DFT results

1. bixbyite indium(III) oxide, biaxially strained by +2.4% in the (001) plane, cell otherwise fixed: r2SCAN theoretical VBM–CBM gap 1.37 eV [expt.: unstrained In2O3 (bixbyite, Ia-3): band gap 2.9 eV]
2. GeSn<sub>6</sub>C (space group P3m1): r2SCAN theoretical VBM–CBM gap 0.00 eV
3. ordered Mg<sub>0.5</sub>Zn<sub>0.5</sub>O (space group P-4m2): GW (G0W0@r2SCAN) theoretical VBM–CBM gap 4.13 eV [expt.: Mg0.5Zn0.5O (alloy, P63mc): band gap 4.5 eV (film)]
4. Mg<sub>2</sub>CdZn<sub>3</sub>Te<sub>6</sub> (space group P3m1), biaxially strained by +2.4% in the (0001) plane: r2SCAN theoretical VBM–CBM gap 1.53 eV